DFT results

## CuTaS3 in Pnma, under biaxial strain of -1% in the (001) plane
r²SCAN0 results
remark: doubtful: the step to a band edge, which was taken from another method's bands, may not hold here
calculated Eg (direct): 1.941 eV
measured: CuTaS3 (Pnma): optical gap 1.0 eV (roughly, at an unstated temperature, by diffuse reflectance, on a powder)

## Y2GeSiO7 in Cm, same cell size and shape as La2GeSiO7
HSE06@PBE results
calculated Eg (direct): 5.495 eV

## cubic BaTiO3
r²SCAN results
calculated Eg (direct): 2.304 eV
measured: band gap 3.41 eV (thermal gap from high-temperature equilibrium conductivity (above 600 C), conductivity minimum vs PO2)

## CdZnW2O8 in P2, [001]–[010] shear strain: +4.5%
HSE06@PBE results
calculated Eg (direct): 4.786 eV

## CdZnGe4O10 in Amm2, under biaxial strain of -1.6% in the (001) plane
r²SCAN results
calculated Eg (direct): 1.966 eV

## ordered GaTe0.5Se0.5 in P3m1, under biaxial strain of +0.8% in the (0001) plane
HSE06@PBE results
calculated Eg (direct): 0.751 eV
measured: GaTe0.5Se0.5 (alloy, monoclinic, C2/m): band gap 1.8 eV (nanostructure, photoluminescence)

## La2AuCuSe4 in Pma2, -2.4% biaxial strain in the (001) plane
vdW-DF-C09 results
calculated Eg (direct): 1.121 eV

## RbBiO2 in R-3m
HSE06@PBE results
calculated Eg (direct): 2.742 eV